Task: estimate the evGW0 from r2SCAN result for BiAlTeO6 (space group P312).
Answer: evGW0 direct band gap 4.93 eV

Task: estimate the evGW0 from r2SCAN result for Cs6ICl5 (space group P4/mmm).
Answer: evGW0 direct band gap 6.81 eV

Task: estimate the evGW0 from r2SCAN result for Sr4SnO6 (space group R-3c).
Answer: evGW0 direct band gap 5.60 eV

In the lab, InSe (layered) shows a smallest direct gap of 1.42 eV (optical).
Q: What does evGW0 from r2SCAN give for InSe (space group Pnnm)?
A: The evGW0 direct band gap is 1.99 eV.

Task: estimate the evGW0 from r2SCAN result for LiSc2PSe2 (space group P-3m1).
Answer: evGW0 direct band gap 2.66 eV

Task: estimate the evGW0 from r2SCAN result for AsSeCl (space group P2_1/c).
Answer: evGW0 direct band gap 3.10 eV

Task: estimate the evGW0 from r2SCAN result for Ca2NF (space group I4_1/amd).
Answer: evGW0 direct band gap 3.90 eV

Task: estimate the evGW0 from r2SCAN result for WSi2N4 (space group R3m).
Answer: evGW0 direct band gap 3.18 eV

Task: estimate the evGW0 from r2SCAN result for (C16H17ONSe)(C16H17O2N) (space group P1).
Answer: evGW0 direct band gap 5.02 eV

Experimentally, LaNbO4 (monoclinic fergusonite, C2/c) has a band gap of 4.35 eV (powder, UV-vis diffuse reflectance).
Q: What does evGW0 from r2SCAN give for scheelite LaNbO4?
A: The evGW0 direct band gap is 6.78 eV.

When MoTe2 (P63/mmc) is measured, the smallest direct gap is 1.03 eV (room-temperature photoluminescence).
Task: estimate the evGW0 from r2SCAN result for 2H-MoTe2 (space group P6_3/mmc).
Answer: evGW0 direct band gap 1.32 eV

Task: estimate the evGW0 from r2SCAN result for CaMg4Te5 (space group R-3m).
Answer: evGW0 direct band gap 2.78 eV

Experiment gives BaSi2 (Pnma) a smallest direct gap of 1.39 eV (film, 500 nm, 295 K, direct absorption edge from photocurrent spectrum).
Task: estimate the evGW0 from r2SCAN result for orthorhombic BaSi2.
Answer: evGW0 direct band gap 1.63 eV

Q: What does evGW0 from r2SCAN give for La4O4TeSe (space group P4/mmm)?
A: The evGW0 direct band gap is 4.10 eV.

Q: What does evGW0 from r2SCAN give for CdHSF (space group Pmn2_1)?
A: The evGW0 direct band gap is 3.50 eV.

Q: What does evGW0 from r2SCAN give for 1T-ZrS2?
A: The evGW0 direct band gap is 2.85 eV.

Task: estimate the evGW0 from r2SCAN result for CsAl3Sb2Te2 (space group I-4m2).
Answer: evGW0 direct band gap 2.38 eV

Task: estimate the evGW0 from r2SCAN result for Sn3GeO6 (space group R3).
Answer: evGW0 direct band gap 4.75 eV

Q: What does evGW0 from r2SCAN give for GeSi3O7 (space group P3_2)?
A: The evGW0 direct band gap is 3.82 eV.

Q: What does evGW0 from r2SCAN give for Y2AgAlO5 (space group P-6m2)?
A: The evGW0 direct band gap is 5.49 eV.

Task: estimate the evGW0 from r2SCAN result for MgSnP2 (space group Pna21).
Answer: evGW0 direct band gap 2.51 eV

Task: estimate the evGW0 from r2SCAN result for TiGeF6 (space group P1).
Answer: evGW0 direct band gap 7.91 eV